Simulation summary

AlIn2P2As (I-4m2) by GFN1-xTB (tight binding) => volume 24.8 A^3/atom
AlB2-type HfB2 (P6/mmm) by PBEsol => C33 478.2 GPa, C44 280.0 GPa, ν (Hill average) 0.134, longitudinal wave speed cL in a polycrystal 7.316 km s⁻¹, polycrystalline shear wave velocity 4.756 km s⁻¹, elastic Debye temperature θD 727.3 K; vs lab value: Poisson's ratio = 0.12 (polycrystal), Debye temperature = 550 K
ordered CsI0.25Br0.75 (Im-3m) by PBEsol => hole effective mass mh* harmonically averaged over directions 0.855 m0, Hill shear modulus 8.95 GPa, VRH-averaged elastic modulus E 22.36 GPa, maximum zone-centre vibrational frequency of the computational cell 86.62 1/cm, mixing energy relative to CsBr and CsI in the Pm-3m structure 12.54 meV per atom, ν (Hill average) 0.248
MgGeO3 (R-3c) by r2SCAN => me* 0.35 m0